{"formula": "K2InPu3O12 (potassium indium plutonium oxide)", "sg": "C2", "xc": "r²SCAN", "volume [Å³/atom]": 18.2}
{"formula": "iron thiogallate", "sg": "I-42m", "experiment": "FeGa2S4 (P-3m1): volume = 19.91 Å³/atom (diffraction)", "xc": "r²SCAN", "volume [Å³/atom]": 21.0}
{"formula": "C8H15F3N4O4", "sg": "P21", "xc": "r2SCAN+rVV10", "volume [Å³/atom]": 8.7}
{"formula": "Pd-Pt-Al compound Pd4Pt4Al", "sg": "I4/mmm", "xc": "r²SCAN", "volume [Å³/atom]": 14.9}
{"formula": "Y4Ni3Ge12", "sg": "Pmm2", "xc": "r²SCAN", "volume [Å³/atom]": 18.5}
{"formula": "Ba3YRh2O9 (barium yttrium rhodium oxide)", "sg": "P-3m1", "xc": "r²SCAN", "volume [Å³/atom]": 13.9}
{"formula": "Cs2Ca2P6O18·2H2O", "sg": "P21/c", "xc": "r²SCAN", "volume [Å³/atom]": 14.5}
{"formula": "Cr-Fe-Ru compound CrFe2Ru", "sg": "P4/mmm", "xc": "r²SCAN", "volume [Å³/atom]": 12.8}
{"formula": "Ca2Pt3CuSb4 (calcium platinum copper antimonide)", "sg": "P-4m2", "xc": "r²SCAN", "volume [Å³/atom]": 22.4}
{"formula": "Y3RhSn3", "sg": "C2/m", "xc": "r²SCAN", "volume [Å³/atom]": 25.0}
{"formula": "Ca3PaN4", "sg": "P2/c", "xc": "r²SCAN", "volume [Å³/atom]": 15.2}
{"formula": "Eu3BiV4O16 (europium bismuth vanadium oxide)", "sg": "C222", "xc": "r²SCAN", "volume [Å³/atom]": 14.0}
{"formula": "Y-Pd-Sn compound Y2Pd9Sn", "sg": "P4/mmm", "xc": "r²SCAN", "volume [Å³/atom]": 16.8}
{"formula": "KNa2CeBr6 (potassium sodium cerium bromide)", "sg": "R3", "xc": "r2SCAN+U", "volume [Å³/atom]": 34.4}
{"formula": "Li2UNpN4 (lithium uranium neptunium nitride)", "sg": "I-4m2", "xc": "r²SCAN", "volume [Å³/atom]": 13.2}
{"formula": "CaRbPS4", "sg": "P21/m", "xc": "r2SCAN+rVV10", "volume [Å³/atom]": 25.4}
{"formula": "AcCdCr2O8 (actinium cadmium chromium oxide)", "sg": "I-4m2", "xc": "r2SCAN+U", "volume [Å³/atom]": 15.0}
{"formula": "MnZn2PN4", "sg": "I-42m", "xc": "r²SCAN", "volume [Å³/atom]": 10.7}
{"formula": "Pd3PtCu12", "sg": "P4/mmm", "xc": "r²SCAN", "volume [Å³/atom]": 12.4}
{"formula": "Y3InP (yttrium indium phosphide)", "sg": "Pnma", "xc": "r2SCAN+rVV10", "volume [Å³/atom]": 26.8}
{"formula": "Ta-Nb-Ga compound Ta2NbGa", "sg": "P4/mmm", "xc": "r²SCAN", "volume [Å³/atom]": 17.1}
{"formula": "Ca-Ag-Ga compound Ca3Ag2Ga9", "sg": "Immm", "xc": "r²SCAN", "volume [Å³/atom]": 19.2}
{"formula": "K2TlAl3F12 (potassium thallium aluminum fluoride)", "sg": "R-3m", "xc": "r²SCAN", "volume [Å³/atom]": 14.4}
{"formula": "LiNaGe4O9", "sg": "Pca21", "experiment": "volume = 11.57 Å³/atom (diffraction)", "xc": "r²SCAN", "volume [Å³/atom]": 11.6}